Task: estimate the GFN1-xTB (tight binding) result for ordered GaP0.5As0.5 (space group Pmn21, orthorhombic).
Answer: volume 23 Å³/atom

Q: What does HSE06@PBE give for a sheet of Ge2SeTe?
A: The electron affinity is 3.4 eV.

Q: What does MACE-MPA-0 (machine-learned potential) give for Ti2NbN3 (space group Cmmm, orthorhombic)?
A: The transverse speed of sound in a polycrystal is 4.550 km/s and the elastic Debye temperature is 700.7 K.

Q: What does WC give for germanium (space group P63/mmc, hexagonal)?
A: The density of states within about 0.2 eV of the Fermi level is 0.444 states/eV per atom.

Q: What does PET-OMAD-S (machine-learned potential) give for ordered PbSe0.25Te0.75 (space group R3m, rhombohedral)?
A: The formation energy is -0.2 eV/atom.

Q: What does PET-OMat-S (machine-learned potential) give for PbSiS4 (space group I-4, tetragonal) (remark: doubtful: it relaxed to a cell whose proportions differ from the given one's by over 8%)?
A: The bulk modulus is 12 GPa.

Q: What does DFT-PBE give for TaV2MoO6 (space group R3, rhombohedral)?
A: The volume is 11 Å³/atom.

Q: What does DFT (LDA) give for CaFe2PAs (space group I4mm) (-1% uniaxial strain along [100])?
A: The volume is 14 Å³/atom.

Q: What does DFT-PBE give for FeMnSSe (space group R3m)?
A: The mean Fermi velocity is 3.159 10⁵ m/s and the largest spin moment on one atom is 3.499 μB.

Q: What does DFT-PBE give for Tl2SnPbI6 (space group P4/m, tetragonal)?
A: The hole mass (harmonic mean over directions) is 0.180 m_e.

Task: estimate the PET-OMat-S (machine-learned potential) result for dicobalt arsenide (space group P4/nmm, tetragonal).
Answer: shear modulus (Hill average) 45.07 GPa, Young's modulus (Hill average) 123.6 GPa, elastic constant C11 234.6 GPa, elastic constant C12 96.18 GPa, elastic constant C13 112.1 GPa and elastic constant C33 357.0 GPa

Q: What does r2SCAN+rVV10 give for PbGe (space group F-43m, cubic) (-1.6% [111] uniaxial strain)?
A: The density of states within about 0.2 eV of the Fermi level is 0.137 states/eV per atom, the energy relative to the unstrained cell is 1.965 meV/atom and the uniaxial stress, positive in tension is -1.224 GPa.

When NbN (Fm-3m) at ambient pressure is measured, the volume is 10.50 Å³/atom (diffraction).
Task: estimate the DFT-PBE result for δ-niobium(III) nitride (pressure: 12 GPa).
Answer: volume 10 Å³/atom

Q: What does BLYP give for Al2NP (space group R3m, rhombohedral) (remark: without LO-TO splitting)?
A: The highest zone-center phonon is 608 cm-1.

Q: What does revPBE+D3(BJ) give for Na2CaOF2 (space group P4/mmm) (+0.5% uniaxial strain along [001])?
A: The energy relative to the unstrained cell is 0.186 meV/atom and the uniaxial stress, positive in tension is 0.687 GPa.

Q: What does MACE-MPA-0+D3(BJ) (machine-learned potential) give for YLuSi2O7 (space group C2) (-1.5% biaxial strain in the (001) plane)?
A: The energy relative to the unstrained cell is 3.874 meV/atom and the mean in-plane stress, positive in tension is -3.248 GPa.

Q: What does PBE+D3(BJ) give for InGaAl4Sb6 (space group P3m1, trigonal)?
A: The electron effective mass is 0.06 m_e.

Q: What does DFT-r2SCAN give for BaCdBiF (space group P4/nmm, tetragonal)?
A: The lowest optical phonon at the zone centre (negative if imaginary) is 34.96 cm⁻¹.

Q: What does MACE-MPA-0 (machine-learned potential) give for θ-tantalum(III) nitride (space group P-6m2, hexagonal) (-3% equibiaxial strain in (0001)) (remark: without LO-TO splitting)?
A: The highest zone-center phonon is 507 cm-1.

As measured, unstrained GaAs (zincblende, F-43m) has a band gap of 1.43 eV.
Task: estimate the DFT-HSE06 result for 2H-gallium monoarsenide (-1.5% equibiaxial strain in (0001)).
Answer: computed smallest direct gap 1.133 eV

Task: estimate the DFT-PBE result for Ti3Zn (space group Pmm2, orthorhombic).
Answer: density of states within about 0.2 eV of the Fermi level 1.099 states/eV per atom and mean Fermi velocity 1.428 10⁵ m/s

Task: estimate the PBE+D3(BJ) result for W2Nb2Se7Te (space group Pm, monoclinic) (-1.5% equibiaxial strain in (001)).
Answer: volume 20 Å³/atom

When TiAl (P4/mmm) is measured, the formation enthalpy is -72.81 kJ/mol.
Q: What does SCAN give for TiAl (space group P-6m2) (remark: doubtful: it includes the strain energy of another functional's geometry)?
A: The formation energy is -0.3 eV/atom.

Experimentally, unstrained CrTe (hexagonal pyrrhotite structure, P63/mmc) has a saturation moment per atom of 1.2 μB (0 K).
Q: What does DFT-PBE give for NiAs-type chromium(II) telluride (-2.4% equibiaxial strain in (11-20))?
A: The magnetic moment is 1.6 μB/atom.

Q: What does SevenNet-0 (machine-learned potential) give for Mg2PtGa (space group F-43m, cubic)?
A: The lowest optical phonon at the zone centre (negative if imaginary) is 78.91 cm⁻¹.

Task: estimate the CHGNet 0.3.0 (machine-learned potential) result for cubic perovskite BaMoO3 (space group Pm-3m).
Answer: longitudinal speed of sound in a polycrystal 4.718 km/s, transverse speed of sound in a polycrystal 1.812 km/s and elastic Debye temperature 251.8 K

Task: estimate the DFT (LDA) result for ordered Mo0.5W0.5Te2 (space group P-6m2, hexagonal) (remark: doubtful).
Answer: hole mass (harmonic mean over directions) 1.203 m_e

Q: What does DFT-PBE give for ordered Cd0.5Hg0.5Se (space group Pmn21, orthorhombic)?
A: The volume is 30 Å³/atom.

Task: estimate the GFN1-xTB (tight binding) result for w-boron monoarsenide (+2% equibiaxial strain in (0001)).
Answer: energy relative to the unstrained cell 12.88 meV/atom and mean in-plane stress, positive in tension 7.535 GPa

Task: estimate the GFN1-xTB (tight binding) result for a 2D slab of zirconium disulphide (in-plane εxx = εyy = +1.5%).
Answer: lowest optical phonon at the zone centre (negative if imaginary) 151.2 cm⁻¹

Q: What does DFT-PBE give for Ba2ZrTiO6 (space group Fm-3m, cubic) (pressure: 20 GPa) (remark: without LO-TO splitting)?
A: The highest zone-center phonon is 865 cm-1.

As measured, unstrained Si3N4 (Fd-3m) has a band gap of 5.05 eV.
Q: What does HSE06@PBE give for willemite-II trisilicon tetranitride (space group I-43d, cubic) (+3% [001] uniaxial strain)?
A: The computed smallest direct gap is 5.653 eV.